According to PBE, TaVO5 in Pm (under an applied pressure of 15 GPa) has a theoretical band gap of 1.19 eV.
At the PBE0 level, InAlAsBi in R3m (remark: doubtful: the run may have ended in a false, metastable or unconverged electronic or spin state) shows a theoretical band gap of 0.40 eV.
According to HSE06@PBE, Bi3AsSeTe5 in Cm has a theoretical band gap of 0.90 eV.
At the PBE level, silver gallium ditelluride in C2/m (remark: doubtful: it relaxed to a cell whose proportions differ from the given one's by over 8%) shows a theoretical band gap of 0.00 eV. In the lab, AgGaTe2 (I-42d) shows a band gap of 1.32 eV.
According to PBEsol, Ge2STe in R3m ((10-10) biaxial strain, ε = +1%) has a theoretical band gap of 0.23 eV.
According to PBEsol, PtNiTe2 in P-3m1 (uniaxial [1-100] strain of -0.75%) has a theoretical band gap of 0.00 eV.
At the LDA level, cubic BaTiO3 in Pm-3m (+3.6% shear strain between [110] and [001]) shows a theoretical band gap of 1.67 eV. As measured, unstrained BaTiO3 (Pm-3m) has a band gap of 3.41 eV (thermal gap from high-temperature equilibrium conductivity (above 600 C), conductivity minimum vs PO2).
According to GFN1-xTB (tight binding), W2S3Se in P3m1 has a theoretical band gap of 1.57 eV.
According to HSE06, nickel dibromide in P-3m1 (under an applied pressure of 3 GPa) has a theoretical band gap of 3.14 eV. In the lab, NiBr2 (R-3m) at ambient pressure shows a band gap of 3.5 eV (single crystal, 100 K, photoconductivity).
According to r2SCAN+D3(BJ), InTe in P63/mmc has a theoretical band gap of 0.50 eV. Experiment gives InTe (P63/mmc) a band gap of 1.8 eV (film, 2 layers, scanning tunnelling spectroscopy).
At the HSE06@PBE level, MgCdGe2O4 in Pm shows a theoretical band gap of 2.88 eV.
According to HSE06@PBE, sodium phosphate dibasic in P21 (uniaxial [010] strain of -1%) has a theoretical band gap of 6.85 eV.
According to HSEsol, Na2NiF6 in Fm-3m has a theoretical band gap of 3.92 eV.
At the PBE level, CoNi3Si4 in Pm (+3% uniaxial strain along [010]) shows a theoretical band gap of 0.00 eV.
According to PBE, Y4AlGaN6 in Cm (at the lattice parameters of In4AlGaN6) has a theoretical band gap of 1.91 eV.
At the WC level, Sc2TaNbO8 in P1 shows a theoretical band gap of 3.07 eV.
According to PBEsol, Cs3ErBr6 in Fm-3m has a theoretical band gap of 0.00 eV.
At the HSE06@PBE level, In4GaAlP6 in Pm (uniaxial [100] strain of -1.5%) shows a theoretical band gap of 1.54 eV.
According to PBE0, GeSiO4 in Cmmm (uniaxial [100] strain of +1%) has a theoretical band gap of 5.63 eV.
According to optB88-vdW, silver sulfobromide in R3 has a theoretical band gap of 0.58 eV. When Ag3SBr (cubic anti-perovskite, Pm-3m) is measured, the band gap is 0.97 eV (film, photothermal deflection spectroscopy).
At the HSE06@PBE level, Na2KS3 in Amm2 (uniaxial [100] strain of +2.25%) shows a theoretical band gap of 2.16 eV.
At the HSE06@PBE level, CdAlGaS4 in P2 (+2% uniaxial strain along [100], other dimensions held) shows a theoretical band gap of 3.30 eV.
According to HSE03, normal spinel magnesium orthostannate (under an applied pressure of 5 GPa) has a theoretical band gap of 3.60 eV.
At the revPBE level, a sheet of Ba3ICl5 shows a theoretical band gap of 5.07 eV.
At the MS2 level, MoSSe in P-6m2 shows a theoretical band gap of 0.71 eV. As measured, MoSSe (P3m1) has an optical gap of 1.78 eV (film, 1 layer, 0 K, photoluminescence of the neutral exciton).
At the PBE level, ScAgSn2O6 in I-42m shows a theoretical band gap of 1.09 eV.
According to AM05, HfTiSO in P3m1 has a theoretical band gap of 0.00 eV.
At the PBEsol level, Si3CGe2 in P3m1 (-1.5% equibiaxial strain in (10-10), other strain components zero) shows a theoretical band gap of 0.00 eV.
At the PBEsol0 level, tetragonal silicon(IV) sulfide in I-42d ((001) biaxial strain, ε = -1.5%) shows a theoretical band gap of 4.30 eV.
At the PBEsol level, HfSnTe4 in I-4 (+2.4% equibiaxial strain in (001), other strain components zero) shows a theoretical band gap of 0.28 eV.
At the HSE06 level, a two-dimensional crystal of germanium(II) sulfide shows a theoretical band gap of 2.43 eV.
According to HSE06, NaThCuS3 in Cmcm has a theoretical band gap of 2.83 eV.